[AMSET without the carriers' screening of phonons (r²SCAN's bands fitted to HSE06's, with spin-orbit coupling)] beta-PtI2: S (AMSET, n_e = 10¹⁹ cm⁻³, T = 900 K) = -543 μV/K, polar optical phonon scattering rate of electrons in the pure crystal at 900 K = 102.1 per ps
[r²SCAN+rVV10] GeSe2 (P21/c): volume = 27.6 Å³ per atom
[HSE06] Ge7Se (Cmcm): volume = 24.0 Å³ per atom
[r²SCAN+rVV10] CuPdBa2 (P63/mmc), (0001) slab: work function φ = 2.60 eV
[r²SCAN+rVV10] ZnCdSb2 (Pca21), temperature: 300: largest principal value of the r2SCAN BTE lattice thermal conductivity tensor at 300 K = 1.66 W/(m·K), mean κ_lat at 300 K with no phonon–isotope scattering (r2SCAN phonon BTE) = 1.52 W/(m·K), r2SCAN BTE 4ph share of heat-carrying phonon scattering at T = 300 K = 11.7 %, thermal-conductivity-weighted median phonon mean free path at 300 K from r2SCAN BTE calculations = 88.2 nm, lattice thermal conductivity along the a axis at 300 K from the Boltzmann transport equation with r2SCAN = 1.66 W/(m·K), lattice thermal conductivity along the b axis at 300 K (BTE, r2SCAN) = 1.46 W/(m·K)
[HSE06] alpha-MoTe2: calculated smallest direct band-gap energy E_g,dir = 1.40 eV [measured: smallest direct gap = 1.06 eV (spectroscopic ellipsometry)]
[r²SCAN+rVV10, from the Fermi surface] MgAuGa (P-62m): average Drude plasma frequency = 5.91 eV
[isotropic Eliashberg theory in r²SCAN] TaTi4S5 (P-6m2): r2SCAN-based critical temperature within the isotropic Migdal–Eliashberg formalism = 0.0 K
[G₀W₀@r²SCAN] orthorhombic perovskite TiBaO3: calculated direct–fundamental quasiparticle gap difference (G₀W₀, electron–hole interaction neglected) = 0.46 eV
[r2SCAN] CaSiN2 (I-42d): volume = 12.0 Å³ per atom [measured: CaSiN2 (Pbca): volume = 12.11 Å³/atom (150 K, diffraction)]
[r2SCAN] IrSnGaPtS2 (P21), (100) slab: surface energy γ = 0.65 J m-2
[Boltzmann equation in r²SCAN] Mg2GeSe4 (Pnma): relative coherence contribution to the lattice thermal conductivity at 300 K (BTE, r2SCAN) = 9.00 %, r2SCAN Boltzmann-transport lattice thermal conductivity anisotropy (highest/lowest direction) at 300 K = 1.97, 300 K lattice thermal conductivity (LTC) in the lowest-κ direction from r2SCAN Boltzmann transport calculations = 1.90 W/(m·K), mean relative spectral width of the phonon modes at 300 K from Boltzmann transport theory at the r²SCAN level = 2.40 %, BTE-calculated mean phonon thermal conductivity κ_ph at 300 K using the r²SCAN functional = 2.75 W/(m·K)
[r²SCAN+rVV10] SnZnSb2 (I-42d): blueshift of the highest-frequency Raman-active mode under 1% linear compression = 11.0 cm⁻¹
[r2SCAN] Sc8O7 (P-3m1): ΔE_f = -2.92 eV atom⁻¹
[r²SCAN+rVV10] ZnSbAsO4 (Pbam), (100) slab: surface energy γ = 0.57 J m-2
[r2SCAN] Al3AgTl2Si3O12 (Cc): magnetization M = 0.00 μ_B/atom
[Boltzmann equation in PET-OMat, on a structure that the potential relaxed and DFT didn't] Ni6GeO8 (Fm-3m), temperature: 300: relative coherence contribution to the lattice thermal conductivity at 300 K (BTE, machine-learned potential) = 4.01 %, relative contribution of four-phonon processes to the scattering of heat-carrying modes at 300 K, from the Boltzmann transport equation with a machine-learned potential = 5.2 %, mean free path above which phonons carry half of the heat at 300 K (Boltzmann transport, machine-learned potential) = 59.6 nm, BTE-calculated a-axis lattice thermal conductivity κ_L at T = 300 K using a machine learning potential (MLP) = 10.98 W/(m·K), b-axis lattice thermal conductivity at 300 K (machine-learned interatomic potential, phonon BTE) = 10.98 W/(m·K), c-axis κ_lat at 300 K from Boltzmann transport with a machine-learned force field = 10.98 W/(m·K)
[HSE06] BiYBa2O6 (C2/m): calculated energy band gap = 3.74 eV
[r2SCAN] AlWGe (C2/c): G-modulus = 98 GPa, Young's modulus of elasticity = 250 GPa
[r2SCAN] L12 AgAu3 (Pm-3m), (111) surface: surface energy γ = 0.91 J m-2
[r2SCAN] KTP-type KGaPO4F: bulk modulus B_0 = 91 GPa
[r²SCAN+rVV10] Bi2OF4 (P-1): magnetization M = 0.00 μ_B/atom
[G0W0 with spin-orbit coupling] LiBiI4 (P2/m): calculated energy band gap = 2.37 eV
[r²SCAN+rVV10] Sn3Ge (P-4m2): luminous transmittance in daylight (10 nm film) = 29 %, negative of the ratio of the real to the imaginary part of the permittivity at 1064 nm = 0.00, R at 1064 nm = 48 %, reflectance difference between polarizations at 1064 nm = 1 points